{"compound": "SnSiS2Se2", "space_group": "#5", "system": "Ga atom occupying a Si lattice site (Ga_Si), 1-in-5 doping, with +3% equibiaxial strain parallel to (001), a {110} plane of the underlying tetragonal lattice", "method": "DFT (PBE)", "remark": "doubtful: it includes the strain energy of another functional's geometry", "substitution energy [eV]": 1.04}
{"compound": "AlB2-type yttrium diboride", "system": "C atom occupying a B lattice site (C_B), with 6.25% carbon", "method": "DFT (r2SCAN)", "electronic density of states near the Fermi level (within about 0.4 eV) [states/eV per atom]": 0.274}
{"compound": "rh-indium(III) oxide", "system": "(0001) facet, 4.9 Å thick layer", "method": "DFT (PBE)", "electron affinity (EA) [eV]": 4.42, "observed": "In2O3 (Ia-3): electron affinity = 4.5 eV"}
{"compound": "SnSi4C5", "space_group": "P3m1", "system": "neutral Si vacancy (site 4 of 4), 30-atom cell, from the pure elements", "method": "DFT (PBEsol)", "energy of formation [eV]": 7.75}
{"compound": "ordered InP0.5Sb0.5", "space_group": "#160", "system": "(11-20) facet, 8.8 Å thick layer", "method": "DFT (PBEsol)", "surface energy γ [J/m^2]": 0.44}
{"compound": "Y6TaNbO14", "space_group": "#12", "method": "MACE-MPA-0+D3(BJ) (machine-learned potential)", "remark": "doubtful: the cell and its end members may not have kept one structure", "E_mix (ref. Y3TaO7 and Y3NbO7, both Cmcm) [meV per atom]": -0.839}
{"compound": "WMo2Si6", "space_group": "#21", "system": "neutral Mo vacancy (V_Mo), 36-atom host supercell, chemical potentials taken from the elemental phases", "method": "DFT (r2SCAN)", "energy of formation [eV]": 3.12}
{"compound": "β-silicon nitride", "method": "HSE06+D4", "calculated largest spacing between adjacent energy levels near the Fermi level [eV]": 5.810, "calculated energy of the lowest unoccupied state relative to the highest occupied state [eV]": 5.810, "observed": "Si3N4 (amorphous): band gap = 5.0 eV (stoichiometric)"}
{"compound": "In3PAs2", "space_group": "#156", "system": "neutral P-on-As antisite defect (P_As) (site 1 of 2), supercell size: 24 atoms", "method": "PBE+D3(BJ)", "calculated energy of the lowest unoccupied state relative to the highest occupied state [eV]": 0.000}
{"compound": "ordered TiGa0.75Al0.25", "space_group": "#47", "system": "Sn atom occupying a Ga lattice site (Sn_Ga) (site 1 of 3), substituted fraction x = 1/12", "method": "DFT (PBEsol)", "electronic density of states near the Fermi level (within about 0.4 eV) [states/eV per atom]": 0.749}
{"compound": "TaNO", "space_group": "C2/m", "system": "(001) surface, 6.4 Å film", "method": "DFT (PBEsol)", "calculated lowest direct band-gap energy E_dir [eV]": 1.965, "observed": "bulk TaNO (C2/m): smallest direct gap = 2.59 eV (powder, optical)"}
{"compound": "chalcopyrite ZnSiP2", "space_group": "I-42d", "system": "(110) surface, 5.7 Å film", "method": "SevenNet-0 (machine-learned potential)", "surface energy γ [J/m^2]": 0.65}